Computed values

monoclinic palladium nickel silicide (PdNi₃Si₄) (Pm), ε_[001] = +2.4%, uniaxial by SevenNet-l3i5 (machine-learned potential) -> volume per atom 13.0 Å³ per atom
hexagonal titanium chromium aluminum nitride (Ti₂Cr₂AlN₃) (P6₃mc), (0001)-plane biaxial strain: -4.5%, cell clamped out of plane by GGA-PBE -> calculated band gap 0.00 eV
tetragonal strontium barium zirconium oxide (SrBaZr₂O₆) (P4/mmm) by rigid-ion Morse (force field) -> volume per atom 14.6 Å³ per atom
trigonal ordered Hg₀.₅Cd₀.₅Se (P3m1) by PBE0 -> calculated minimum vertical band gap 1.029 eV
monoclinic lithium lanthanum tantalum oxide (LiLa₂TaO₆) (P2₁/c), (001) in-plane biaxial strain of -2% by GGA-PBEsol -> unit-cell edge length a 5.473 Å, lattice parameter b 5.644 Å, cell parameter along the c axis 9.714 Å, mass density 7.493 g/cm³, average nearest-neighbor distance 2.067 Å, minimum distance from O to its nearest neighbors 1.976 Å; vs observed: LiLa2TaO6 (P21/c): a = 5.621, b = 5.776 Å (powder X-ray diffraction, on the paper's own axes)
BiAsO4 (Cmmm) by SevenNet-l3i5 (machine-learned potential) -> isotropic shear modulus μ (Hill approximation) 62.77 GPa, isotropic Young's modulus in the Voigt–Reuss–Hill (VRH) scheme 165.3 GPa
monoclinic tantalum titanium zinc silicide (TaTi₃Zn₂Si₂) (C2/m) by GGA-PBEsol -> mass density 7.285 g/cm³, average nearest-neighbor distance 2.722 Å
SnGeSb₄Te₈, freestanding sheet, ε_xx = +2%, other strain components zero, x ∥ shortest lattice vector by rev-vdW-DF2 -> ionization potential 4.88 eV
cubic Fe-Ni compound Fe₇Ni (Im-3m), (111) in-plane biaxial strain of +1.6% by LDA -> electronic density of states near the Fermi level (within about 0.2 eV) 1.130 states/eV per atom, near-E_F spin polarization -18.06 %, highest spin moment of any atom 2.519 Bohr magnetons
Mn2Ge2Se3Te (Pm), -2.4% uniaxial strain along [100] by rev-vdW-DF2 -> maximum first-shell Se–neighbour separation r_max 3.030 Å, average Poisson strain 0.600 %
trigonal InGa₅P₅Sb (P3m1) by r²SCAN (remark: doubtful: it includes the strain energy of another functional's geometry) -> formation energy per atom -0.37 eV atom⁻¹
trigonal InGaPSb (P3m1) by GGA-PBEsol -> volume per atom 27.0 Å³ per atom
CuMnSb (I-4m2), -4.5% uniaxial strain along [100], other dimensions held by GGA-PBEsol -> magnetization M 0.00 μ_B/atom
orthorhombic molybdenum trioxide (MoO₃) (Cmcm), under 4 GPa pressure by optB88-vdW -> calculated band gap 0.00 eV; vs observed: MoO3 (orthorhombic layered, Pnma) at ambient pressure: band gap = 3.0 eV
trigonal Mg₆S₃Se₂Te (P3m1) by GGA-PBEsol (remark: doubtful: it includes the strain energy of another functional's geometry) -> formation energy per atom -1.23 eV atom⁻¹
orthorhombic niobium tungsten selenide (NbW₃Se₈) (Pmm2), (010) in-plane biaxial strain of -3% by PBE+D3(BJ) -> unit-cell edge length a 3.218 Å, lattice parameter b 12.81 Å, cell parameter along the c axis 5.574 Å, mass density 9.226 g/cm³, average nearest-neighbor distance 2.527 Å, minimum distance from Se to its nearest neighbors 2.522 Å